First-principles data

At the rVV10 level, Pb3ZnO4 (P4/mmm) (remark: doubtful) shows an elastic constant C11 of 134.2 GPa, an elastic constant C12 of 59.97 GPa, an elastic constant C13 of 31.47 GPa, an elastic constant C33 of 40.81 GPa and an elastic constant C44 of -3.13 GPa.
At the PBE+D3(BJ) level, BiSbS2 (P3m1) shows a volume of 26 Å³ per atom.
At the PBE+U level, sodium nickelate (NaNiO2) (P-1) (cell parameters taken from NaMnO2) shows a largest spin moment on one atom of 1.118 μB. Experiment gives unstrained NaNiO2 (monoclinic Jahn-Teller distorted layered structure, C2/m) an ordered moment of 1 μB (powder, for Ni, neutron diffraction).
According to GGA-PBEsol, Heusler LiAg2Sn (Fm-3m) has a volume of 18 Å³ per atom. As measured, LiAg2Sn (Fm-3m) has a volume of 17.90 Å³/atom (293 K, diffraction).
At the rev-vdW-DF2 level, Ge2Ga2Se5 (P-3m1) shows a volume of 22 Å³ per atom.
According to MACE-MPA-0 (machine-learned potential), Hf3Ti3C4 (P3m1) has a lowest optical phonon at the zone centre (negative if imaginary) of -35.80 cm⁻¹.
According to GGA-PBE, dinickel phosphide (Ni2P) (P-62m) (under uniaxial strain of -1.2% in the [0001] direction) has a lattice constant a of 5.908 Å, a lattice constant c of 3.323 Å, a density of 7.357 g/cm³, a mean distance to the nearest neighbour of 2.264 Å, a shortest distance from Ni to its first shell of neighbours of 2.213 Å and a longest distance from Ni to its first shell of neighbours of 2.652 Å. Experimentally, unstrained Ni2P (Fe2P type, P-62m) has a = 5.864, c = 3.385 Å (915 degrees noted beside entry). Experimentally, unstrained Ni2P (P-62m) has a density of 7.33 g/cm³ (300 K).
At the GGA-PBE level, VNb2TaO8 (P2/m) shows an energy of formation of -2.5 eV per atom.
At the DFT-LDA level, ReNiP (Pnma) (cell parameters taken from MnNiP) shows a density of states within about 0.4 eV of the Fermi level of 0.565 states/eV per atom.
At the SevenNet-0 (machine-learned potential) level, Nb2Se5 (P2/m) shows a lowest optical phonon at the zone centre (negative if imaginary) of -33.68 cm⁻¹.
At the GGA-PBEsol level, a freestanding sheet of stannous oxide (SnO) (uniaxial Δa/a0 = +3% at fixed transverse dimensions, with a the shortest lattice vector) shows an electron affinity of 2.6 eV.
At the r²SCAN level, Cr2SbTe (P-6m2) (+2.4% (0001) biaxial strain) shows a lattice constant a of 4.153 Å, a lattice constant c of 6.150 Å, a density of 6.386 g/cm³, a mean distance to the nearest neighbour of 2.837 Å, a shortest distance from Te to its first shell of neighbours of 2.872 Å and a longest distance from Te to its first shell of neighbours of 2.872 Å.
At the PET-OMAD-S+D3(BJ) (machine-learned potential) level, indium sulphide (In2S3) (Cc) shows an energy of formation of -0.6 eV per atom. In the lab, In2S3 (SOL-A) shows a formation enthalpy of -85 kcal/mol (298 K).
According to SevenNet-0 (machine-learned potential), Mg3Cu5O8 (Pm) has a shear modulus (Hill average) of 17.80 GPa, a Young's modulus (Hill average) of 50.72 GPa, a Poisson's ratio (Hill average) of 0.425, a longitudinal speed of sound in a polycrystal of 5.492 km/s, a transverse speed of sound in a polycrystal of 1.982 km/s and an elastic Debye temperature of 293.7 K.
According to GGA-PBE, ordered Hf0.5Zr0.5SSe (C2) (ordering with C2 symmetry, 50% of pairs unlike) has a volume of 33 Å³ per atom.
At the GGA-PBE level, MoRhIr2 (P3m1) (on the lattice of MoRhCo2) shows a density of states within about 0.2 eV of the Fermi level of 0.737 states/eV per atom and a mean Fermi velocity of 5.314 10⁵ m/s.
At the r²SCAN level, L10 CoPt (P4/mmm) shows a net moment of 1.2 μB per atom. Measurements on CoPt (P4/mmm) find a net moment of 1.2 μB/atom.
At the PET-OMat-S (machine-learned potential) level, ordered Ba0.8Ca0.2ZrO3 (Cmmm) shows a volume of 15 Å³ per atom.
At the PBE+D3(BJ) level, AuInCl4 (C2/m) shows an energy of formation of -0.8 eV per atom.
According to GGA-PBEsol, ordered HgS0.5Se0.5 (P3m1) has an energy of formation of -0.2 eV per atom.
According to GGA-PBE, ordered Cd0.25Hg0.25Zn0.5S (P3m1) (-2% (0001) biaxial strain) (remark: without LO-TO splitting) has a top optical phonon of 327 cm⁻¹.
At the SevenNet-0 (machine-learned potential) level, Ga3AlSb2As2 (Cm) shows an energy of formation of -0.3 eV per atom.
At the GGA-PBEsol level, RuCo3Si4 (R3) (+3% (10-10) biaxial strain) shows a volume of 12 Å³ per atom.
At the SCAN level, ordered Hf0.5Zr0.5O2 (P4/nbm) shows a calculated smallest direct gap of 4.344 eV.
According to GGA-PBE, gallium antimonide (GaSb) (remark: without LO-TO splitting) has a top optical phonon of 211 cm⁻¹. In experiments on GaSb (F-43m), the highest zone-centre phonon is 226 cm⁻¹ (by Raman scattering, on a bulk sample).
At the GGA-PBEsol level, carbon (C) (Fd-3m) (-0.5% (111) biaxial strain) shows a static permittivity of 6. As measured, unstrained C (diamond, Fd-3m) has a static permittivity of 5.87 (300 K, type I).
According to RPBE, ZrSn3C4 (P-43m) (under uniaxial strain of +1% in the [001] direction) has a mean electron mass of 0.39 electron masses.
According to GGA-PBEsol, ordered InGa0.5Al0.5Se3 (P-6m2) has a volume of 24 Å³ per atom.
According to GGA-PBEsol, C40 chromium disilicide (under uniaxial strain of +1.2% in the [0001] direction) has a hole mass (harmonic mean over directions) of 1.070 m_e, an energy relative to the unstrained cell of 1.910 meV/atom and a uniaxial stress, positive in tension of 4.449 GPa. In the lab, unstrained CrSi2 (C40, P6222) shows a hole mass of 3.2 m_e (density-of-states).
At the vdW-DF-C09 level, ordered Sn0.5Ge0.5N (Ima2) (-2.25% (001) biaxial strain) shows a hole mass (harmonic mean over directions) of 0.534 m_e, an energy relative to the unstrained cell of 10.72 meV/atom and a mean in-plane stress, positive in tension of -5.564 GPa.
At the HSE06@PBE level, M'-yttrium tantalate (P2/c) shows a calculated smallest direct gap of 6.371 eV. As measured, YTaO4 (C2/c) has an optical gap of 5.0 eV (single crystal, absorption edge from Tauc plots of polarized transmittance).
At the vdW-DF level, BaTeSe (Fmmm) (+0.5% (010) biaxial strain) shows a calculated smallest direct gap of 1.046 eV.